DFT results

[r2SCAN] Mn2BiAs (space group Pnma, #62): formation energy = -0.19 eV/atom
[r2SCAN+rVV10] famatinite Cu3SbS4 (space group I-42m): formation energy = -0.31 eV/atom [measured: formation enthalpy = -248 kJ/mol (powder, 298 K, EMF)]
[r2SCAN] Ca3O2Br2 (space group C2/m, #12): formation energy = -2.77 eV/atom
[r2SCAN] BaCu3Ga5 (space group P21/m, #11): formation energy = -0.30 eV/atom
[r2SCAN+U] NiFeHTeO6 (space group P1, #1): formation energy = -1.29 eV/atom
[r2SCAN] ScWCu2C (space group P4/nmm, #129): formation energy = -0.19 eV/atom
[r2SCAN+rVV10] TiWO5 (space group P42/mnm, #136): formation energy = -2.68 eV/atom
[r2SCAN] ordered Sn0.25Si0.75 (space group Cmmm, #65): formation energy = 0.07 eV/atom
[r2SCAN] Mg2HfV (space group P4/m): formation energy = 0.10 eV/atom
[r2SCANh] LiAgTi2N2S2 (space group Pmm2, #25): formation energy = -1.38 eV/atom
[r2SCAN+rVV10] Ag2BiGeO5 (space group Pbca, #61): formation energy = -1.01 eV/atom
[r2SCAN] BaZnPtTe3 (space group P2/m, #10): formation energy = -0.96 eV/atom